Computed values

In the lab, Mg2SiO4 (Pnma) shows a formation enthalpy of -2177 kJ/mol (298 K, Kubaschewski's thermochemical tables). Calculations on orthorhombic Mg2SiO4 (space group Cmc21) with DFT (PBEsol) yield a ΔHf of -2.7 eV/atom. With vdW-DF-cx, we obtain for monoclinic Ca2MgTe3 (space group Cc) a ΔHf of -1.2 eV/atom. With DFT (r2SCAN), we obtain for orthorhombic Hg3ZnTe4 (space group Amm2) a ΔHf of -0.3 eV/atom. Calculations on tetragonal VMnCd (space group I4mm) with DFT (r2SCAN) yield a ΔHf of 0.3 eV/atom. Calculations on trigonal Ba3OS2 (space group P-3m1) with DFT-LDA yield a ΔHf of -2.4 eV/atom. Calculations on rhombohedral Rb4STe (space group R-3m) with DFT (r2SCAN) yield a ΔHf of -1.2 eV/atom. With OFR2, we obtain for tetragonal Hf2VPt (space group P4/mmm) a ΔHf of -0.5 eV/atom. With DFT (r2SCAN), we obtain for cubic Al4SbAs3 (space group P-43m) a ΔHf of -0.5 eV/atom. With DFT (PBEsol), we obtain for monoclinic ScPSe3 (space group P21/m) a ΔHf of -0.8 eV/atom. With r²SCAN+D4, we obtain for monoclinic BaAgIBr2 (space group C2/m) a ΔHf of -1.7 eV/atom. With DFT (r2SCAN), we obtain for cubic Sr4O3 (space group P-43m) a ΔHf of -2.3 eV/atom. With hybrid DFT (HSE06), we obtain for tetragonal Pd4CuGaP (space group P4/mmm) a ΔHf of -0.6 eV/atom. Calculations on tetragonal Mg3ZnSe4 (space group I-42m) with DFT (PBEsol) yield a ΔHf of -1.1 eV/atom. Calculations on orthorhombic CsK3Cl4 (space group Cmmm) with PET-OMAD-S (machine-learned potential) yield a ΔHf of -2.0 eV/atom. With DFT (r2SCAN), we obtain for tetragonal CdZn3O4 (space group P-4m2) a ΔHf of -1.5 eV/atom. Calculations on tetragonal HfGeN2O (space group I4mm) with DFT (PBEsol) yield a ΔHf of -1.2 eV/atom. Calculations on K5AuP2 (space group R-3m) with hybrid DFT (HSE06) yield a ΔHf of -0.4 eV/atom. With DFT (r2SCAN), we obtain for monoclinic Mg5HgO6 (space group C2/m) a ΔHf of -2.4 eV/atom. Calculations on tetragonal CaCuSiGe2 (space group I4mm) with MS0 (remark: doubtful: it includes the strain energy of another functional's geometry) yield a ΔHf of -0.2 eV/atom. With hybrid DFT (HSE06), we obtain for KBrF6 (space group R-3m) a ΔHf of -1.4 eV/atom. Calculations on tetragonal MgAg2SnSe4 (space group I-42m) with SevenNet-l3i5+D3(BJ) (machine-learned potential) yield a ΔHf of -0.4 eV/atom. With DFT (PBEsol), we obtain for cubic Rh2As (space group Fm-3m) a ΔHf of -0.5 eV/atom. Calculations on monoclinic Lu2HfO5 (space group C2/c) with hybrid DFT (HSE06) yield a ΔHf of -3.6 eV/atom. With MACE-MPA-0 (machine-learned potential), we obtain for rhombohedral Sc2Al3Ge (space group R-3m) a ΔHf of -0.5 eV/atom.